First-principles data

Calculations on As2Se3 (arsenic(III) selenide) (space group No. 62) with r2SCAN+D3(BJ) yield a volume per atom of 25 Å³/atom. Experiment gives As2Se3 (P21/c) a volume of 25.62 Å³/atom (diffraction).
With DFT-HSE06, we obtain for Ga2Al4AsP5 (space group No. 156) a volume per atom of 21 Å³/atom.